DFT results

## AuSn2 (space group Pnnm), +3% equibiaxial strain in (010)
PET-OMat-S (machine-learned potential) results
remark: doubtful: it relaxed to a cell whose proportions differ from the given one's by over 8%
lowest optical phonon at the zone centre (negative if imaginary): 32.18 cm⁻¹

## BaLaCoSe4 (space group I4mm)
DFT-HSE06 results
bulk modulus: 51 GPa

## Ti3NbN4 (space group I4/mmm)
GFN1-xTB (tight binding) results
volume: 8.5 Å³ per atom

## Ga2NP (space group Pmm2)
DFT-r2SCAN results
lowest optical phonon at the zone centre (negative if imaginary): 85.14 cm⁻¹

## scheelite-type CaMoO4
r2SCANh results
calculated smallest direct gap: 4.820 eV
observed: band gap = 3.79 eV (tetragonal scheelite, powder, UV-vis diffuse reflectance)

## InAl5As3P3 (space group P3m1)
HISS results
calculated smallest direct gap: 2.479 eV
hole mass (harmonic mean over directions): 0.313 m_e

## LaPdIn2 (space group Fm-3m)
DFT-PBEsol results
formation energy: -0.47 eV per atom

## Ga3PSb2 (space group P3m1), shear strain of +1.5% between the [0001] and [11-20] directions
OFR2 results
density of states within about 0.2 eV of the Fermi level: 0.041 states/eV per atom

## T′-La2CuO4 (space group I4/mmm)
DFT-PBEsol results
remark: without LO-TO splitting
highest zone-center phonon frequency: 484 cm⁻¹
observed: La2CuO4 (Cmce): highest zone-centre phonon = 684 cm⁻¹ (10 K, infrared reflectance with Kramers-Kronig analysis)

## Zr2S (space group P63/mmc), +1.5% [0001] uniaxial strain, lateral dimensions fixed
WC results
density of states within about 0.2 eV of the Fermi level: 0.500 states/eV per atom

## Pb2HfZrO6 (space group R3)
DFT-HSE06 results
calculated smallest direct gap: 4.863 eV

## BaZrO3 (space group R-3c)
DFT-HSE06 results
calculated smallest direct gap: 4.753 eV
observed: BaZrO3 (cubic perovskite, Pm-3m): smallest direct gap = 5.3 eV (Gamma-Gamma)

## Ga2Al3P3Sb2 (space group R3m)
DFT-HSE06 results
calculated band gap: 0.50 eV

## Ga2SSe2 (space group Cm)
DFT (LDA) results
mean electron effective mass: 0.14 electron masses

## Ti6IrSb (space group Pm-3)
WC results
calculated band gap: 0.00 eV

## FrAgCu2Se2 (space group C2/m), -1% biaxial strain in the (010) plane
DFT-r2SCAN results
static dielectric constant: 6.5